Simulation summary

compound  symmetry  case  experimental value  method  remark  magnetic moment per atom [μB/atom]
L10 NiFe  P4/mmm, No. 123  -1.5% (100) biaxial strain  unstrained Fe0.5Ni0.5 (alloy, Fm-3m): saturation moment per atom = 1.65 μB (magnetisation)  r2SCAN  -  1.72
SrTi₂Mn₂O₉  Pmmn, No. 59  -  -  PBE+U  -  0.43
TiCl2  P-3m1  -  -  PBEsol  -  0.09
Mn2FeV2O8  Cmce  -  -  r2SCAN  -  0.00
NbWCo4  F-43m  -  -  PBEsol  -  0.14
Ba₃Fe₂O₆  I4/mmm, No. 139  -  -  r2SCAN  -  0.00
CoPt2Ni  Cmmm  +1% biaxial strain in the (010) plane  -  LDA  -  0.80
RhCu  P6̄m2, No. 187  -  -  PBEsol  doubtful: differences from other cells or methods may come from unequal k-meshes, smearings or other settings  0.00
Pb₂ZrRuO₆  P4/mmm, No. 123  -  -  r2SCAN  -  0.22
Fe₄Co₃Pt  P4/mmm, No. 123  -  -  r²SCAN+rVV10  -  2.31
MnNiAgGe  F4̄3m, No. 216  -  -  PBEsol  -  1.01
Ba₂CoSO₆  C2, No. 5  -  -  r2SCAN  -  0.30
CoPtAl  P3m1  -  -  WC  -  0.16
pyrophanite (MnTiO3)  R-3  -  -  mBJ  not the ground state  1.00
CoSi₂  Fm3̄m, No. 225  at the lattice parameters of RuSi₂  -  PBEsol  -  0.00
Ti₄NiBi₂  I4/mcm, No. 140  -  -  PBE  -  0.00
AgCrS₂  R3m, No. 160  AFM, alternating (101̄1) planes  -  PBE  -  0.00
NaCr₄Bi₁₂  Immm, No. 71  -  -  PBE  -  0.00
TaReS3Se  P3m1  -  -  PBEsol  -  0.02
Fe₂Co₅Ni  P4/mmm, No. 123  uniaxial strain ∥ [001]: -2%  -  PBEsol  -  1.66
MnPdCoPt₅  Pmm2, No. 25  -  -  PBE  -  0.83
VSn₃S₇Se  P3m1, No. 156  +2% (0001) biaxial strain  -  rev-vdW-DF2  -  0.09
CsKFe₄As₄  Cmmm, No. 65  uniaxial strain ∥ [100]: -1.5%  -  PBE  -  0.32
Ti₂NbVO₈  Immm, No. 71  -0.8% (010) biaxial strain  -  PBE  -  0.17